Compound, Space group, System, Theory, Remark, Result, experimental value
(010)-oriented FeB-type SiTi surface, -, slab thickness = 7.3 Å, DFT-PBEsol, -, work function Φ 4.01 eV, -
ordered Cd0.25Hg0.75S0.125Se0.125Te0.75, "Pm, #6", -, MACE-MPA-0+D3(BJ) (machine-learned potential), -, cell volume per atom 33.2 Å^3/atom, -
SrZn2P2, P-3m1, "As substituting for P, 1 in 12", DFT-PBE, doubtful: it includes the strain energy of another functional's geometry, substitutional energy 0.15 eV, -
Ta3Nb2C5, C2/m, -, SevenNet-l3i5 (machine-learned potential), -, bulk modulus K 314 GPa, -
C3Nb2Zr, "P-3m1, #164", -, DFT-PBEsol, -, density of states within about 0.4 eV of the Fermi energy 0.310 states/eV per atom, -
AlAs2In2P, "Cm, #8", "neutral antisite As on the In sublattice, 30-atom cell, μi = μi(pure element)", MACE-MPA-0 (machine-learned potential), -, energy of formation 1.43 eV, -
AlO3Sc, "R3c, #161", "neutral Sc vacancy, 40-atom cell, μi = μi(pure element)", DFT-PBE, -, energy of formation 12.47 eV, -
TiMoN2, P63/mmc, "Fe substituting for Ti, 1 in 8", DFT-PBEsol, -, substitutional energy 2.54 eV, -
CuLi2O8W2, "P-1, #2", -, DFT-PBE, -, max. atomic spin moment ms 0.598 Bohr magnetons, "ordered moment 0.65 μB (for Cu, at 1.5 K, by neutron diffraction, on a polycrystal)"
α-N4Si3, -, "neutral N vacancy (site 2 of 4), 28-atom host supercell", DFT-PBE, -, total spin moment per cell 1 Bohr magnetons; max. atomic spin moment ms 0.312 Bohr magnetons, -
BaMg2Sb2, "P-3m1, #164", -, PET-OMat-S (machine-learned potential), -, cell volume per atom 33.1 Å^3/atom, volume 31.92 Å³/atom (diffraction)
HfO4Sn, "I41md, #109", "neutral antisite Hf on the Sn sublattice, 24-atom cell, μi = μi(pure element)", DFT-r2SCAN, doubtful, energy of formation -6.12 eV, -
(11-20)-oriented ordered Zr0.5Ti0.5N surface, "P-6m2, #187", slab thickness = 4.6 Å, vdW-DF-cx, -, work function Φ 3.01 eV, -
ordered In0.5Al1.5O3, "R3, #146", "Mg dopant on an In site, 1 of 4 replaced", DFT-PBE, "doubtful: the moment doesn't fit the electron count, so bands are partly filled on this k-mesh", calculated largest energy gap near the Fermi level 3.852 eV; calculated ε(lowest unoccupied) − ε(highest occupied) 0.000 eV, -
ordered PtGe0.5Si0.5, "P21/m, #11", -, DFT-PBEsol, -, density of states within about 0.2 eV of the Fermi energy 0.263 states/eV per atom, -
C2NbSi, "R3m, #160", -, DFT-PBE, -, density of states within about 0.4 eV of the Fermi energy 0.411 states/eV per atom, -